First-principles data

Crystal & Symmetry & Case & Theory & Remark & Result & lab value \\
\hline
SnZrBa$_{2}$O$_{6}$ & #225 & - & LDA & - & lattice parameter along the a axis 8.255 Å; mass density 6.855 g cm⁻³; mean NN distance 2.231 Å; average distance between Ba and its 12 nearest neighbours 2.919 Å & - \\
3C-SiC & - & (110) face, 9.2 Å film with H-terminated surfaces & HSE06@PBE & - & calculated energy band gap 2.98 eV & bulk SiC (β (cubic, 3C), F-43m): band gap = 2.3 eV \\
VSeTe & #164 & nanosheet, 4-layer slab & LDA & - & net magnetic moment μ 0.28 Bohr magnetons per atom & - \\
GeSi$_{3}$O$_{8}$ & #65 & (100) face, 9.1 Å thick film & rigid-ion Morse (force field) & - & surface energy γ 1.97 J m-2 & - \\
Na$_{2}$PS$_{3}$ & #12 & (110) face, 5.6 Å thick film & LDA & - & electron affinity (EA) 1.97 eV & - \\
MgCaSi & #62 & - & PET-OMat-S+D3(BJ) (machine-learned potential) & - & atomic volume 21.8 Å³ per atom & volume = 22.93 Å³/atom (296 K, diffraction) \\
zincblende TaC & - & (110) face, 5.1 Å thick film & GGA-PBE & doubtful: it includes the strain energy of another functional's geometry & surface energy γ 2.26 J m-2 & TaC (phase not stated): mean surface energy = 1.29 J/m² (1373 K) \\
Cr2SbTe & P-6m2 & (11-20) surface, 8.0 Å film & LDA & - & net magnetic moment μ 1.63 Bohr magnetons per atom & - \\
ZrHfSe$_{6}$ & #6 & nanosheet, 2-layer slab & GGA-PBE & doubtful & electronic density of states near the Fermi level (within about 0.2 eV) 0.152 states/eV per atom & - \\
zincblende AlP & - & (110) face, 7.8 Å thick film & GGA-PBE & - & ionization energy 5.78 eV & - \\
tetradymite-type Sb$_{2}$SeTe$_{2}$ & - & nanosheet, 3-layer slab & HSE & - & calculated energy band gap 0.43 eV & bulk Sb2SeTe2 (R-3m): band gap = 0.34 eV (296 K, optical transmission) \\
Pb3ZrHfSnO9 & Pm & - & SCAN & - & hole effective mass m$_{h}$* harmonically averaged over directions 0.793 m₀ & - \\